DFT results

compound & space group & system & experimental value & theory & remark & result \\
\hline
beta-ZrSi & Cmcm, #63 & - & ZrSi (orthorhombic): formation enthalpy = -35.4 kcal/mol & HSE06 & doubtful: it includes the strain energy of another functional's geometry & ΔH$_f$ -1.03 eV atom⁻¹ \\
In$_4$AlP$_4$Sb & Imm2, #44 & - & - & OFR2 & doubtful & hole effective mass (harmonic mean over directions) 0.148 m_e \\
NaZnAsO$_4$ & I-4, #82 & - & - & r2SCAN & doubtful: two programs disagree under PBEsol & minimum first-shell coordination distance d$_{min}$ of O 1.693 angstrom; d$_{max}$ from O to its first coordination shell 1.693 angstrom \\
Ag$_2$InGaSe$_4$ & I-4, #82 & - & AgGa0.5In0.5Se2 (alloy, I-42d): band gap = 1.4 eV (optical transmission edge) & PBE0-1/3 & - & calculated direct band gap 2.371 eV \\
Cd$_4$AsP$_7$ & P2, #3 & - & - & r2SCAN & - & polycrystalline P-wave velocity 4.451 km s⁻¹; transverse elastic wave velocity in the polycrystal 2.487 km s⁻¹; Debye temperature from elastic constants 290.8 K \\
LiSc$_2$NbO$_6$ & R3, #146 & under biaxial strain of +4.5% in the (0001) plane, other dimensions fixed & - & HSE06 & - & lowest zone-center optical phonon frequency (negative if imaginary) 141.3 cm-1 \\
Cd$_2$GeSe$_4$ & I-42m, #121 & biaxially strained by +1.6% in the (001) plane & - & r2SCAN & without LO-TO splitting & ω$_{max}$(Γ) 282 cm-1 \\
NbCu2 & I4/mmm & - & - & HSE06 & - & bulk elastic modulus 148 GPa \\
β-Cr$_2$P$_2$O$_7$ & - & - & - & PBEsol & not the ground state & lowest zone-center optical phonon frequency (negative if imaginary) 42.95 cm-1 \\
Sn$_4$SiGe$_5$ & Imm2, #44 & biaxially strained by -2% in the (010) plane & - & MACE-MPA-0 (machine-learned potential) & - & cell volume per atom 26.8 Å3/atom \\
YSc$_2$GaN$_4$ & Pmm2, #25 & - & - & r2SCAN & - & hole effective mass (harmonic mean over directions) 1.500 m_e \\
Na$_2$Li$_2$BaP$_2$ & R-3m, #166 & - & - & PET-OMAD-S (machine-learned potential) & without LO-TO splitting & ω$_{max}$(Γ) 347 cm-1 \\
L21 NbRu$_2$Al & - & +0.8% uniaxial strain parallel to [001] & - & r2SCAN & - & lowest zone-center optical phonon frequency (negative if imaginary) 201.8 cm-1 \\
Pb3HgSn2Te6 & Amm2 & - & - & r2SCAN+SOC & - & density of electronic states g(E) within roughly 0.4 eV on either side of the Fermi level 0.261 states/eV per atom \\
Ca$_4$GeTe$_5$ & I4, #79 & - & - & PBEsol & - & density ρ 4.765 g/cm3; ⟨d$_{NN}$⟩ 3.022 angstrom; a-axis lattice constant 9.863 angstrom; c-axis length 6.240 angstrom; average distance from the Te site to its 6 nearest neighbors 3.121 angstrom \\
Ti$_3$Ru$_2$Ir & P4/mmm, #123 & - & - & PET-OMAD-S (machine-learned potential) & - & cell volume per atom 14.3 Å3/atom \\
K$_5$Li$_3$O$_4$ & P-43m, #215 & - & - & r2SCAN & - & effective mass of electrons 0.47 m_e \\
HfN$_2$O$_6$F$_2$ & P-3m1, #164 & - & - & HSE06+D3 & doubtful: two programs disagree under rVV10; without LO-TO splitting & ω$_{max}$(Γ) 1178 cm-1 \\
Pb$_3$CdTe$_4$ & Pmmm, #47 & biaxially strained by -2% in the (001) plane & - & PET-OMAD-S (machine-learned potential) & - & cell volume per atom 31.1 Å3/atom \\
WGa$_2$ & Cmcm, #63 & at the lattice parameters of WAl$_2$ & - & LDA & - & calculated electronic band gap 0.00 eV \\
Mo$_2$WAl$_9$ & Fmmm, #69 & - & - & HSE06 & - & ΔH$_f$ -0.25 eV atom⁻¹ \\
Zr2Se & P63/mmc & +1.5% biaxial strain in the (11-20) plane & - & LDA & - & density of electronic states g(E) within roughly 0.2 eV on either side of the Fermi level 0.541 states/eV per atom; strain energy per atom 6.442 meV/atom; average of the two in-plane principal stresses (tension taken as positive) 3.283 GPa \\
In$_3$Ga$_5$Se$_5$S$_3$ & P3m1, #156 & - & - & r2SCAN+D3(BJ) & - & lowest zone-center optical phonon frequency (negative if imaginary) 12.68 cm-1 \\
Zr$_2$MoAu & P4/mmm, #123 & - & - & PET-OMAD-S (machine-learned potential) & - & polycrystalline shear modulus in the Voigt-Reuss-Hill approximation 41.20 GPa; VRH-averaged elastic modulus E 112.6 GPa; elastic modulus C$_{11}$ 195.0 GPa; elastic modulus C$_{12}$ 124.0 GPa; elastic modulus C$_{13}$ 116.2 GPa; elastic modulus C$_{33}$ 165.2 GPa \\
CsBeP & P4/nmm, #129 & - & - & PET-OMat-S+D3(BJ) (machine-learned potential) & - & cell volume per atom 23.3 Å3/atom \\
AgAu2Cu5 & Cmmm & - & - & PBEsol & - & ΔH$_f$ -0.01 eV atom⁻¹ \\
HfMo2VC4 & P4/mmm & - & - & PBEsol & - & bulk elastic modulus 317 GPa \\
NaK$_2$P & Fm-3m, #225 & - & - & LDA & - & cell volume per atom 27.2 Å3/atom \\
Zn3Cd3Se2Te4 & P3m1 & - & - & PBEsol & - & ΔH$_f$ -0.41 eV atom⁻¹ \\
YLuPAsO$_8$ & I-4m2, #119 & - & - & LDA+U & - & effective mass of electrons 0.58 m_e \\
Au2CrInO4 & C2/m & - & - & PBEsol & not the ground state & ΔH$_f$ -1.09 eV atom⁻¹ \\
LiB & P6$_3$/mmc, #194 & - & - & PBEsol+SOC & without LO-TO splitting & ω$_{max}$(Γ) 1403 cm-1 \\